Computed values

rocksalt hafnium(IV) carbide (Fm$\bar{3}$m), biaxially strained by +1% in the (001) plane by GGA-PBEsol → bulk resistivity at room temperature 14.2 micro-ohm cm [measured: unstrained HfC (rock salt, Fm-3m): resistivity = 45 μΩ cm]
SnInAu$_{2}$ (P$\bar{6}$m2) by r²SCAN → bulk resistivity at room temperature 12.2 micro-ohm cm
Ca$_{3}$GeN (Pm$\bar{3}$m) by GGA-PBEsol → bulk resistivity at room temperature 69.2 micro-ohm cm
AlB2-type scandium diboride (P6/mmm) by r²SCAN → bulk resistivity at room temperature 8.8 micro-ohm cm [measured: resistivity = 55 μΩ cm]
SnCuAuIn (P3m1) by GGA-PBEsol → bulk resistivity at room temperature 7.8 micro-ohm cm
Ag (Fm-3m) by GGA-PBEsol → bulk resistivity at room temperature 1.6 micro-ohm cm [measured: resistivity = 1.59 μΩ cm (bulk)]
RuMoNbTi (F$\bar{4}$3m) by r²SCAN → bulk resistivity at room temperature 17.2 micro-ohm cm
CdAg$_{2}$ (R$\bar{3}$m), lattice fixed to that of Ag$_{2}$In by GGA-PBEsol → bulk resistivity at room temperature 5.1 micro-ohm cm
ZrHfN$_{2}$ (P4/nmm) by GGA-PBEsol → bulk resistivity at room temperature 12.4 micro-ohm cm
phi-In$_{2}$Ag (I4/mcm), at a pressure of 4 GPa by GGA-PBEsol → bulk resistivity at room temperature 8.0 micro-ohm cm
face-centered cubic platinum by r²SCAN → bulk resistivity at room temperature 10.4 micro-ohm cm [measured: resistivity = 10.6 μΩ cm (bulk)]
Mg$_{2}$La (Fd$\bar{3}$m), lattice fixed to that of LaAl$_{2}$ by r²SCAN → bulk resistivity at room temperature 40.3 micro-ohm cm
β-lithium aluminide, biaxially strained by -2% in the (001) plane by r²SCAN (remark: doubtful) → bulk resistivity at room temperature 33.9 micro-ohm cm [measured: unstrained LiAl (Fd-3m): resistivity = 27 μΩ cm (295 K)]
delta-titanium(III) nitride by GGA-PBEsol → bulk resistivity at room temperature 14.2 micro-ohm cm [measured: resistivity = 21.7 μΩ cm (face-centred cubic)]
Nb3Sb (Pm-3n), -3.6% uniaxial strain along [001], other dimensions held by GGA-PBEsol → bulk resistivity at room temperature 52.4 micro-ohm cm [measured: unstrained Nb3Sb (Pm-3n): resistivity = 72 μΩ cm (single crystal, 300 K, four-probe ac)]
hcp Cd (P63/mmc) by GGA-PBEsol → bulk resistivity at room temperature 10.1 micro-ohm cm [measured: resistivity = 7.4 μΩ cm (hcp, polycrystal, 295 K)]